First-principles data

## SnCd3STe3 [Pm]
DFT-PBEsol results
remark: without LO-TO splitting
highest-frequency Γ mode without LO–TO splitting: 189 1/cm

## Pt2ZnGa2 [P-3m1]
DFT-HSE06 results
remark: without LO-TO splitting
highest-frequency Γ mode without LO–TO splitting: 226 1/cm

## Ga6P2As3Sb [P-4m2]
DFT (LDA) results
remark: without LO-TO splitting
highest-frequency Γ mode without LO–TO splitting: 361 1/cm

## B19 PtTi, ε_biax = +2% in the (001) plane
MACE-MPA-0 (machine-learned potential) results
remark: without LO-TO splitting
highest-frequency Γ mode without LO–TO splitting: 203 1/cm

## tetragonal Ga4BAs5 [I-4m2, No. 119], +2% uniaxial deformation along [100]
DFT-HSE06 results
remark: without LO-TO splitting
highest-frequency Γ mode without LO–TO splitting: 583 1/cm

## tetragonal PtFe2Mn [I4/mmm, No. 139]
DFT-r2SCAN results
remark: not the ground state; without LO-TO splitting
highest-frequency Γ mode without LO–TO splitting: 273 1/cm

## rhombohedral TaO (tantalum monoxide) [R-3m, No. 166], pressure: 16 GPa
MACE-MPA-0 (machine-learned potential) results
remark: without LO-TO splitting
highest-frequency Γ mode without LO–TO splitting: 415 1/cm

## tetragonal Sn2Co2Sr [I4/mmm, No. 139]
DFT-r2SCAN results
remark: without LO-TO splitting
highest-frequency Γ mode without LO–TO splitting: 247 1/cm

## rhombohedral ordered Mg0.5Zn0.5Se [R-3m, No. 166]
DFT-PBEsol results
remark: without LO-TO splitting
highest-frequency Γ mode without LO–TO splitting: 269 1/cm

## orthorhombic ZnHg2SeTe2 [Imm2, No. 44], -3.6% strain along [100], no Poisson relaxation
PET-OMAD-S (machine-learned potential) results
remark: without LO-TO splitting
highest-frequency Γ mode without LO–TO splitting: 198 1/cm

## HgZn3SeTe3 [Pmm2], +3.38% shear strain between [100] and [010]
DFT-PBEsol results
remark: without LO-TO splitting
highest-frequency Γ mode without LO–TO splitting: 196 1/cm

## TiRhBi [F-43m]
DFT-PBEsol results
remark: without LO-TO splitting
highest-frequency Γ mode without LO–TO splitting: 211 1/cm

## Heusler GaMnCo2 [Fm-3m, No. 225], ε_biax = +1% in the (111) plane
DFT-r2SCAN results
remark: without LO-TO splitting
highest-frequency Γ mode without LO–TO splitting: 278 1/cm
expt.: GaMnCo2 (Fm-3m): highest zone-centre phonon 260 cm⁻¹ (film, room-temperature infrared reflectance and transmittance)

## 15R-silicon carbide [R3m, No. 160], ε_biax = +1.6% in the (11-20) plane
DFT-HSE06 results
remark: without LO-TO splitting
highest-frequency Γ mode without LO–TO splitting: 926 1/cm
expt.: unstrained SiC (15R, R3m): highest zone-centre phonon 965 cm⁻¹ (Raman)

## monoclinic Bi6La3SbAs2 [C2/m, No. 12], ε_biax = -0.5% in the (010) plane
DFT-r2SCAN results
remark: without LO-TO splitting
highest-frequency Γ mode without LO–TO splitting: 130 1/cm

## MgIn2ZnF6 [Fm-3m]
DFT-r2SCAN results
remark: without LO-TO splitting
highest-frequency Γ mode without LO–TO splitting: 464 1/cm